| compound | space group | system | functional | remark | theoretical bandgap energy [eV] | expt. |
|---|---|---|---|---|---|---|
| ordered SrZr<sub>0.5</sub>Ti<sub>0.5</sub>O<sub>3</sub> | Pmm2 | - | DFT-PBEsol | - | 2.57 | - |
| HfTaSe2Te2 | - | sheet | DFT-PBE | - | 0.00 | - |
| PbMgS2 | R3m | at 2 GPa | HSE06@PBE | - | 1.63 | - |
| Fe5Co4Ni | P4/mmm | +1% biaxial strain in the (001) plane, other dimensions held | DFT-PBEsol | - | 0.00 | - |
| InB2P3 | R3 | +1% biaxial strain in the (11-20) plane | PBE+D3 | - | 0.42 | - |
| ordered Cd<sub>0.75</sub>Zn<sub>0.25</sub>Se | Pc | - | HSE06@PBE | - | 1.51 | - |
| YTaO4 | Cmmm | on the lattice of ScTaO4 | DFT (r2SCAN) | - | 3.38 | unstrained YTaO4 (phase not stated): optical gap = 5.0 eV (luminescence excitation spectrum) |
| MgZnSi2N4 | Pc | +1.8% shear strain between [010] and [001] | PW91 | - | 3.38 | - |
| TiW<sub>2</sub>MoS<sub>8</sub> | P3m1 | uniaxial strain ε = -1.5% along [11-20] | DFT (LDA) | - | 0.00 | - |
| GeSb<sub>2</sub>Se<sub>4</sub> | I-4m2 | pressurized to 1.5 GPa | hybrid DFT (HSE06) | doubtful: the step to a band edge, which was taken from another method's bands, may not hold here | 0.00 | - |
| alpha-silicon nitride | - | +2% equibiaxial strain in (0001) | HSE06@PBE | - | 5.70 | unstrained Si3N4 (P31c): optical gap = 5.6 eV (powder, diffuse reflectance edge) |
| In<sub>2</sub>Ga<sub>3</sub>Sb<sub>3</sub>N<sub>8</sub> | Pm | - | DFT-PBEsol | - | 0.00 | - |